DFT results

* orthorhombic ordered Ge$_{0.5}$Si$_{0.5}$O$_{2}$(010) surface in Cmmm, 12.4 Å thick: r²SCAN (remark: doubtful: it includes the strain energy of another functional's geometry) surface formation energy 1.28 J/m^2
* trigonal ordered Ga$_{0.5}$Al$_{0.5}$N in P3m1, neutral Al vacancy ($\mathrm{V_{Al}}$) (site 1 of 3), simulation box of 48 atoms: r²SCAN total spin magnetic moment of the cell 3 μB, maximum local spin moment 0.575 μB
* Hf2V2CN3 in C2/m, (010) surface, 4.6 Å film: r²SCAN density of states N(E) averaged over approximately E$_{F}$ ± 0.2 eV 0.680 states/eV per atom
* tetragonal ordered GaSb$_{0.25}$As$_{0.5}$P$_{0.25}$ in P$\bar{4}$2m: PET-OMat-S (machine-learned potential) G$_{H}$ 37.48 GPa, isotropic Young's modulus in the Voigt–Reuss–Hill (VRH) scheme 92.33 GPa, highest zone-center phonon frequency of the computed cell 306.6 cm^-1, E$_{mix}$ (ref. Ga$_{4}$As$_{3}$P and Ga$_{4}$Sb$_{3}$P, both P$\bar{4}$3m) 18.72 meV atom⁻¹, isotropic Poisson ratio (VRH) 0.232, estimated Vickers hardness (empirical correlation) 5.660 GPa
* alpha-sodium azide: PBEsol unit-cell edge length b 3.657 angstrom, density 1.873 g/cc, nearest-neighbor distance averaged over all atoms 1.505 angstrom, average distance between Na and its 6 nearest neighbours 2.500 angstrom; vs experiment: a = 6.211, b = 3.658, c = 5.323 Å (on the paper's own axes); NaN3 (hexagonal, R-3m): density 1.846 g/cm³ (293 K)
* ε-dititanium nitride(001) surface, 4.5 Å thick: PBE workfunction 3.45 eV
* monoclinic Na$_{3}$AlP$_{2}$ in C2/c, neutral Na vacancy ($\mathrm{V_{Na}}$) (6-fold site), relative to the pure elements, supercell of 24 atoms: optB86b-vdW (remark: doubtful: it includes the strain energy of another functional's geometry) defect formation energy 1.77 eV
* Cu2InScO4 in P-3m1, (11-20) surface, 6.6 Å film: PBE ionization potential (IP) 4.63 eV
* rhombohedral ordered Si$_{0.5}$Ge$_{0.5}$ in R$\bar{3}$m, neutral interstitial Si ($\mathrm{Si_{i}}$), 64-atom host supercell, Ge-rich regime: MACE-MPA-0 (machine-learned potential) defect formation energy 2.88 eV
* anti-CdCl2-type cesium oxide(11$\bar{2}$0) surface, 6.2 Å thick: r²SCAN ionization potential (IP) 2.31 eV
* germanium-I(110) surface, H-terminated 8.0 Å slab: PBE excess energy per unit surface area vs. the bulk and free H$_{2}$ molecules 0.247 J/m^2
* orthorhombic ordered Hf$_{0.5}$Ti$_{0.5}$Si(010) surface in Pmc2$_{1}$, 15.4 Å thick: r²SCAN workfunction 3.97 eV
* orthorhombic SrCu$_{2}$O$_{3}$(100) surface in Cmmm, 8.0 Å thick: revPBE ionization potential (IP) 4.14 eV
* MgCdZnO3 in P3m1, Cu substituting for Zn (site 1 of 2), 25% Cu: PBEsol (remark: doubtful) total spin magnetic moment of the cell 0.218 μB, maximum local spin moment 0.116 μB
* SnPb$_{3}$O$_{4}$, 2D slab: HSE06 computed E$_{gap}$ 3.18 eV
* zinc-blende GaBi in F-43m: PET-OMat-S (machine-learned potential) volume per atom 33.9 Å³/atom
* SnGeSi6 in R3m, neutral Sn vacancy, 32-atom cell, from the pure elements: r²SCAN defect formation energy 3.38 eV
* rhombohedral BiInSe$_{3}$ in R3m, 2D slab, number of layers: 3: HSE06@PBE (remark: doubtful) ionization potential (IP) 6.12 eV
* tetragonal Zr$_{2}$TiN$_{3}$(001) surface in I4/mmm, 13.5 Å thick: PBEsol (remark: doubtful: it includes the strain energy of another functional's geometry) surface formation energy 1.35 J/m^2
* orthorhombic tin monosulfide(010) surface in Pnma, 8.0 Å thick: PBEsol surface formation energy 0.43 J/m^2
* trigonal EuIn$_{2}$Bi$_{2}$(10$\bar{1}$0) surface in P$\bar{3}$m1, 13.9 Å thick: r²SCAN magnetic moment per atom 1.43 μB per atom
* Zn2SO in P3m1: PBE volume per atom 16.2 Å³/atom
* orthorhombic TiCrH in Amm2: PBE ΔH$_{f}$ -0.05 eV/atom
* RuAs4 in P21/c: PET-OMAD-S (machine-learned potential) volume per atom 18.6 Å³/atom
* monoclinic TaZrS$_{4}$ in P2/m, neutral Ta vacancy ($\mathrm{V_{Ta}}$), simulation box of 24 atoms: PBE+D3(BJ) density of states N(E) averaged over approximately E$_{F}$ ± 0.4 eV 0.233 states/eV per atom
* orthorhombic CoNiSi$_{2}$ in Pmn2$_{1}$: r²SCAN volume per atom 11.7 Å³/atom
* stishovite (silica) in P4$_{2}$/mnm, (001) surface, 4.0 Å thick: LDA (remark: doubtful: it includes the strain energy of another functional's geometry) surface formation energy 3.47 J/m^2; vs experiment: SiO2 (amorphous): mean surface energy 0.259 J/m² (296 K, surface in air, HF solution calorimetry)
* hexagonal lithium iodide(10$\bar{1}$0) surface, 15.8 Å thick: PBE+D2 (remark: doubtful: it includes the strain energy of another functional's geometry) surface formation energy 0.23 J/m^2
* monoclinic Hf$_{2}$TiSnO$_{8}$ in P2: LDA volume per atom 13.0 Å³/atom
* monoclinic La$_{2}$SO$_{6}$ in C2/c: MACE-MPA-0 (machine-learned potential) volume per atom 14.0 Å³/atom
* TaSeTe in R3m, sheet, 2 layers: PBEsol (remark: doubtful) workfunction 5.29 eV
* cubic lithium zinc phosphide(110) surface in F$\bar{4}$3m, 18.3 Å thick: PBE+D3(BJ) (remark: doubtful: it includes the strain energy of another functional's geometry) surface formation energy 0.94 J/m^2